formula; space group; theory; result; observed
GaBN2; Pna2_1, No. 33; PBE; calculated minimum direct band gap 3.88 eV; -
Cs2SnGeCl6; Fm-3m, No. 225; HSE06; net spin moment 0.0 μB per atom; -
Li2EuNbO2N2; Fmm2; r2SCAN; formation enthalpy -1.9 eV per atom; -
(NHS4Cl2)(Cl2); P1, No. 1; r2SCAN+D4; calculated band gap Eg 2.1 eV; -
Tl2AgScI6; Fm-3m, No. 225; HSE06; calculated minimum direct band gap 3.06 eV; -
HfVMo; Imma; r2SCAN; "D_calc 10.61 g cm⁻³; energy of cohesion 5.70 eV per atom; D(EF) 1.11 per eV per atom"; -
Pb2PoBr2; R-3m, No. 166; rev-vdW-DF2; calculated band gap Eg 1.4 eV; -
AlOF; Pmn2_1, No. 31; r2SCAN+D4; net spin moment 0.0 μB per atom; -
Li3FeNbO5; Cm; r2SCAN+U; "D_calc 4.34 g cm⁻³; decomposition energy (negative if stable) 28 meV atom⁻¹"; -
EuFe2Si2; I4/mmm, No. 139; r2SCAN; "maximum local magnetic moment 6.59 Bohr magnetons; saturation magnetic polarisation Js 1.62 T; magnitude of the spin polarisation of the Fermi-level density of states 50 %; FM stabilisation energy against the most favourable competing order 6 meV per magnetic atom"; -
GdNi3IrB; Cmmm, No. 65; r2SCAN; calculated band gap Eg 0.0 eV; -
La2MgPtGe2; P3m1, No. 156; PBE; "D_calc 7.29 g cm⁻³; decomposition energy (negative if stable) 32 meV atom⁻¹; energy of cohesion 4.68 eV per atom; D(EF) 0.13 per eV per atom"; -
Ba2BeF6; C2/c, No. 15; r2SCAN; net spin moment 0.0 μB per atom; -
K3CoAs2; C2/m, No. 12; r2SCAN; "D_calc 2.98 g cm⁻³; decomposition energy (negative if stable) 125 meV atom⁻¹; energy of cohesion 2.51 eV per atom; D(EF) 0.19 per eV per atom"; -
Dy2PtAu3In2; Pn-3m, No. 224; PBE; "D_calc 13.26 g cm⁻³; decomposition energy (negative if stable) 30 meV atom⁻¹; D(EF) 0.47 per eV per atom"; -
Li2TiO3; Immm, No. 71; r2SCAN; r2SCAN-calculated ε_inf 4.93; -
Mn4Co4NiSn; R-3m, No. 166; PBE; "D_calc 8.38 g cm⁻³; energy of cohesion 4.39 eV per atom; D(EF) 0.50 per eV per atom"; -
K5Na3Pt4As8; Amm2, No. 38; r2SCAN+rVV10; "D_calc 6.29 g cm⁻³; decomposition energy (negative if stable) 43 meV atom⁻¹; energy of cohesion 3.41 eV per atom; D(EF) 0.11 per eV per atom"; -
TiCrAs; I4/mmm, No. 139; r2SCAN; "shear modulus G 63 GPa; E 161 GPa"; -
GdPt2Si2; P4/nmm; r2SCAN; volume per atom 17 A^3/atom; volume 17.17 Å³/atom (diffraction)
CuSiB6; Aea2; HSEsol; decomposition energy (negative if stable) 33 meV atom⁻¹; -
CeHfCo4B4; P4/mmm, No. 123; PBEsol; "log10 of the Kondo temperature TK in K 3.7; fraction of time with no 4f electrons on Ce within the Kondo model 45 %; mean hybridisation ⟨Δ_4f⟩ from −3 to 0 eV relative to EF 144 meV"; -
Ti3VO8; C222, No. 21; r2SCAN; formation enthalpy -3.1 eV per atom; -
ZnFeSiO4; Imma, No. 74; r2SCAN+U; net spin moment 0.0 μB per atom; -
WSiI2Cl5; P21/m; r2SCAN+U+rVV10; D_calc 3.68 g cm⁻³; -
MgMnAlH6; F-43m, No. 216; r2SCAN; volume per atom 7 A^3/atom; -
HgIF; P4/nmm, No. 129; r2SCAN+D3; net spin moment 0.0 μB per atom; -
Cs2TiBr6; Fm-3m; HSE06; calculated band gap Eg 2.7 eV; band gap 1.8 eV (indirect)
SrCu(SeO3)2; C2/c, No. 15; r2SCAN; calculated minimum direct band gap 1.84 eV; -
tetragonal LaC2; -; r2SCAN; "shear modulus G 39 GPa; E 102 GPa"; -
cinnabar (HgS); P3221; HSE06; calculated minimum direct band gap 2.26 eV; band gap 2.1 eV (red form)
KMg2PS; P3m1; r2SCAN; "D_calc 2.05 g cm⁻³; decomposition energy (negative if stable) 5 meV atom⁻¹"; -